1. CdCoNiPb (F-43m, cubic), on the lattice of CdRhNiPb: PBEsol magnetic moment 0.3 μB/atom
2. Ni2Pt (P-3m1, trigonal): HSE06 (remark: doubtful) volume 13 Å³/atom
3. FrKI2 (R-3m, rhombohedral), +3% biaxial strain in the (0001) plane: LDA calculated smallest direct gap 3.174 eV
4. La2AuZnSi2 (P-6m2): AM05 (remark: doubtful: it includes the strain energy of another functional's geometry) formation energy -0.7 eV/atom
5. CuPt-ordered InAlP2 (R3m), at 1 GPa: PBEsol on HSE06 bands+SOC (remark: doubtful) hole mobility at 300 K (along c) 63.51 cm²/(V s)
6. ZrGeS3Te (P3m1, trigonal): LDA formation energy -0.8 eV/atom
7. ordered Ge0.6Si0.4 (I41/amd, tetragonal): r2SCAN lowest optical phonon at the zone centre (negative if imaginary) 70.76 cm⁻¹
8. SrTiPt (P4/nmm, tetragonal): PBEsol volume 24 Å³/atom
9. hexagonal C40 TiSi2: HSE06 lowest optical phonon at the zone centre (negative if imaginary) 150.7 cm⁻¹
10. ZnWF6 (P312, trigonal): MACE-MPA-0 (machine-learned potential) lowest optical phonon at the zone centre (negative if imaginary) 97.37 cm⁻¹
11. ordered RbAgSe0.5Te0.5 (P-6m2, hexagonal): PET-OMAD-S (machine-learned potential) shear modulus (Hill average) 15.88 GPa, Young's modulus (Hill average) 39.99 GPa, elastic constant C11 72.23 GPa, elastic constant C12 33.34 GPa, elastic constant C13 10.85 GPa, elastic constant C33 29.60 GPa
12. SrCoSi6 (P4/mmm, tetragonal): PBEsol volume 16 Å³/atom
13. Ti2CGe (R3m, rhombohedral): MS-B86bl calculated band gap 0.0 eV [measured: Ti2CGe (P63/mmc): band gap = 0 eV (a metal, no gap)]
14. RbLiWO4 (I-4, tetragonal), -2.4% uniaxial strain along [001]: HSE06 (remark: without LO-TO splitting) highest zone-center phonon 986 cm-1
15. PoGa2S4 (I4/m), +2.4% biaxial strain in the (001) plane: PBEsol calculated band gap 1.6 eV
16. Ca3BeN2O (P4/mmm, tetragonal): PBEsol elastic constant C13 48.38 GPa, elastic constant C33 224.4 GPa, elastic constant C44 26.94 GPa, Poisson's ratio (Hill average) 0.284, longitudinal speed of sound in a polycrystal 7.493 km/s, transverse speed of sound in a polycrystal 4.117 km/s
17. Ga3AlN3As (Cm): MACE-MPA-0 (machine-learned potential) (remark: without LO-TO splitting) highest zone-center phonon 524 cm-1
18. Co2RuSi2 (I4/mmm, tetragonal), -1% biaxial strain in the (001) plane: PBEsol+DMFT largest lasting moment of a d shell in the paramagnet 0.308 μB, largest instantaneous moment of a d shell 1.513 μB, mass enhancement of the quasiparticles 1.425
19. scheelite ScVO4, -0.75% biaxial strain in the (001) plane: r2SCANh calculated band gap 3.7 eV [measured: unstrained ScVO4 (I41/amd): optical gap = 3.49 eV (77 K, lowest band of the luminescence excitation spectrum)]
20. A15 V3Ge (Pm-3n, cubic): AM05 density of states within about 0.4 eV of the Fermi level 1.278 states/eV per atom
21. half-Heusler ZrIrSb: rSCAN calculated band gap 1.6 eV [measured: optical gap = 1.9 eV (diffuse reflectance)]
22. D022 TaNi3 (I4/mmm, tetragonal), -3.6% biaxial strain in the (001) plane: HISS lowest optical phonon at the zone centre (negative if imaginary) 156.8 cm⁻¹
23. SbScSe2Te (Cm): LDA electron effective mass 0.61 m_e
24. Mn3Ni (Pm-3m, cubic): r2SCAN (remark: doubtful) density of states within about 0.2 eV of the Fermi level 1.222 states/eV per atom, mean Fermi velocity 2.920 10⁵ m/s